Compound & Symmetry & Case & Theory & Remark & Result & experimental value \\
\hline
PtGe$_2$Si$_{21}$O$_{48}$ & C2 & - & r2SCAN & the magnetic order is undecided & total magnetic moment per atom 0.0 μB/atom & - \\
Rh$_3$B & Cmcm & - & r2SCAN & - & ρ 11.07 g/cm3; signed distance to the hull of all other phases (positive above) 21 meV per atom; cohesion energy 5.84 eV atom⁻¹; N(E$_F$) 0.96 per eV per atom & - \\
Tl$_2$NpF$_6$ & Cmcm & - & r2SCAN & - & average volume per atom 17 Å3/atom & - \\
TaRhSn & F-43m & - & r2SCAN & - & average volume per atom 19 Å3/atom & - \\
NbBS & R-3m & - & r²SCAN+rVV10 & - & total magnetic moment per atom 0.0 μB/atom & - \\
Zr$_2$V$_2$C$_3$ & Pm & - & r2SCAN & - & ρ 6.18 g/cm3; signed distance to the hull of all other phases (positive above) 181 meV per atom; cohesion energy 6.86 eV atom⁻¹; N(E$_F$) 0.36 per eV per atom & - \\
ThCu$_2$Ga$_2$ & P4/nmm & - & r2SCAN & - & ΔE$_f$ -0.5 eV atom⁻¹ & - \\
La(HCO$_2$)$_3$ & R3m & - & evGW0 & - & calculated energy band gap 8.8 eV & - \\
ZnGeTeO$_6$ & P312 & - & r2SCAN & - & ρ 6.19 g/cm3; signed distance to the hull of all other phases (positive above) 9 meV per atom; cohesion energy 4.17 eV atom⁻¹ & - \\
SbTe$_2$Se$_6$ & P-1 & - & r²SCAN+rVV10 & - & ΔE$_f$ 0.0 eV atom⁻¹ & - \\
TlBi$_{16}$Mg$_7$O$_{48}$ & Fmmm & - & PBEsol & - & ρ 7.93 g/cm3; signed distance to the hull of all other phases (positive above) 40 meV per atom; N(E$_F$) 0.03 per eV per atom & - \\
Sc$_2$HfN$_3$ & Immm & - & r2SCAN & - & total magnetic moment per atom 0.0 μB/atom & - \\
Ba2Au17 & R-3m & (10-11) surface & the study of adsorption in HSE06+D4 (starting from r²SCAN's structures) & on one of two sides that nearly tie & ΔE$_{ads}$ of H (HSE06-D4) -0.06 eV; E$_{ads}$ of CO (HSE06+D4) -0.48 eV; HSE06-D4 adsorption energy of H relative to that of CO 0.42 eV & - \\
pyrochlore Mn$_2$In$_2$O$_7$ & - & - & r2SCAN & - & calculated energy band gap 1.4 eV & - \\
AlB2-type ThAl$_2$(0001) surface & - & - & r2SCAN & - & surface formation energy 1.7 J/m^2 & - \\
1T-CrSe$_2$ & - & NM calculation & r²SCAN+rVV10 & - & ΔE$_f$ -0.3 eV atom⁻¹ & - \\
petedunnite (CaZnSi2O6) & C2/c & neutral Zn vacancy & r2SCAN & - & net magnetic moment of the vacancy supercell relative to the pristine supercell 1.99 μ_B & - \\
DyTl(110) surface & Pm-3m & - & r2SCAN & - & surface formation energy 0.8 J/m^2 & - \\
Ruddlesden-Popper Ba2ZrO4 & I4/mmm & Ga on Zr's site & the study of a defect (r²SCAN, against HSE06's band edges, with one trapped carrier's self-interaction removed) & - & energy of formation of the defect with the Fermi energy at the gap centre, in the growth limit that favours it -0.06 eV & - \\
Sn2O3 & P21/c & - & HSE06 & - & calculated minimum direct band gap 2.66 eV; calculated E$_{gap}$ with SO coupling 2.63 eV; ρ 6.18 g/cm3; signed distance to the hull of all other phases (positive above) 10 meV per atom & - \\
α-ZrNI & Pmmn & - & r²SCAN+rVV10 & - & ΔE$_f$ -1.7 eV atom⁻¹ & - \\
Ba5P2O2 & Ima2 & (010) surface & r2SCAN & - & ionisation energy 1.8 eV & - \\
Ca$_{16}$VSi$_7$O$_{32}$ & P1 & - & HSE06 & - & calculated energy band gap 3.0 eV & - \\
Ni$_5$IrGa$_2$ & Pbam & - & r2SCAN & - & shear modulus 80 GPa; Young's modulus 214 GPa & - \\
Ba2In2O5 & Ima2 & - & r2SCAN & - & average volume per atom 17 Å3/atom & volume 16.97 Å³/atom (diffraction) \\
Zn$_3$TeSe$_2$ & Cc & - & r2SCAN & - & high-frequency dielectric constant ε$_∞$ (r2SCAN) 6.94 & - \\
LuCu$_5$ & F-43m & - & r²SCAN, from the Fermi surface & - & average plasma frequency 4.10 eV & - \\
AsTe & Fm-3m & - & r²SCAN+rVV10 & - & shear modulus 24 GPa; Young's modulus 65 GPa & - \\
beta-ZnP2 & P21/c & - & r2SCAN & - & ΔE$_f$ -0.3 eV atom⁻¹ & ZnP2 (phase not stated): formation enthalpy -101.7 kJ/mol (298 K) \\
MnZn$_8$ & I4/mmm & - & r2SCAN & - & maximum local magnetic moment 3.65 μ_B; saturation magnetization 0.00 T; abs(P(E$_F$)) 0.00 %; E(lowest non-FM order) − E(FM) -16 meV per magnetic atom & - \\
TlScS2 & P63/mmc & - & the study of doping limits (r²SCAN+rVV10, against HSE06's band edges) & - & E$_C$ − E$_F$ at the n-type doping limit 0.31 eV; p-type dopability limit above the valence band edge -1.13 eV; larger of the doping-limit offsets E$_C$ − E$_{lim}$(n) and E$_{lim}$(p) − E$_V$ 0.31 eV & - \\
GeSe$_2$ & P-3m1 & - & vdW-DF3-opt2 & - & ΔE$_f$ -0.1 eV atom⁻¹ & GeSe2 (phase not stated): formation enthalpy -93.2 kJ/mol (single crystal, 298.15 K, mean of two discrepant calorimetric methods, uncertainty 12 kJ/mol, fluorine combustion) \\